When orthorhombic B4N3As [Pmm2, no. 25] is calculated with PET-OMAD-S (machine-learned potential), the volume is 7.5 A^3/atom.
We ran revTPSS on orthorhombic Sc2In3AlN6 [Amm2, no. 38] (+3% [010] uniaxial strain) and found that its hole eff. mass (directional harmonic avg.) is 0.805 m0.
We ran PET-OMat-S (machine-learned potential) on δ-Pd2Al3 (ε_biax = -1.5% in the (11-20) plane) and found that its volume is 16.0 A^3/atom.
We ran PET-OMat-S (machine-learned potential) on Ge5Si3 [P3m1] (-3.6% uniaxial strain along [0001]) and found that its strain energy is 13.96 meV per atom and its σ (uniaxial, tension positive) is -5.503 GPa.
When a freestanding sheet of lead selenide (PbSe) (-1.2% in-plane biaxial strain) is calculated with HSEsol, the valence band maximum below the vacuum level is 4.81 eV.
We ran DFT (PBEsol) on MgCdTe2 [P3m1] (+1.5% biaxial strain in the (0001) plane) and found that its calculated VBM–CBM gap is 1.20 eV.
When rock-salt LaN [Fm-3m] is calculated with AM05, the G_VRH is 68.08 GPa, the Young's modulus (Voigt–Reuss–Hill average) is 173.4 GPa, the C11 is 214.8 GPa, the C12 is 84.09 GPa, the C44 is 69.94 GPa and the Poisson's ratio (Hill) is 0.274.
When orthorhombic BC2P [P2221, no. 17] (-3.6% [100] uniaxial strain) is calculated with PBE0@PBE, the calculated minimum direct energy gap is 2.250 eV.
We ran DFT-LDA on hexagonal lithium scandate (LiScO2) [P63/mmc, no. 194] and found that its hole eff. mass (directional harmonic avg.) is 1.103 m0.
When cubic potassium hexachlorotungstate(IV) (K2WCl6) [Fm-3m, no. 225] is calculated with SevenNet-0 (machine-learned potential), the volume is 28.3 A^3/atom.
We ran DFT (PBEsol) on orthorhombic Sn2Pb3CGe4 [Imm2, no. 44] and found that its enthalpy of formation is 0.49 eV atom⁻¹.
When Ti8Si5Ge3 [Pm] (+3% uniaxial strain along [010], other dimensions held) is calculated with LAK, the DOS within ~0.4 eV of E_F is 0.648 states/eV per atom.
We ran rev-vdW-DF2 on a freestanding sheet of BiSbSe3 and found that its E_vac − E_CBM is 5.10 eV.
When trigonal CoNiPCl [P3m1, no. 156] is calculated with PET-OMat-S (machine-learned potential), the C44 is 11.38 GPa, the Poisson's ratio (Hill) is 0.378, the polycrystalline P-wave velocity is 4.172 km s⁻¹, the aggregate shear-wave velocity V_S is 1.850 km s⁻¹ and the Debye temperature Θ_D from the average sound velocity is 248.8 K.
When monoclinic TiMoN2O2 [C2/m, no. 12] (ε_biax = +0.5% in the (010) plane) is calculated with GLLB-SC (remark: doubtful), the hole eff. mass (directional harmonic avg.) is 2.437 m0.
When rock-salt niobium nitride is calculated with DFT (PBE), the volume is 10.9 A^3/atom. When it is measured, the volume is 10.52 Å³/atom (diffraction).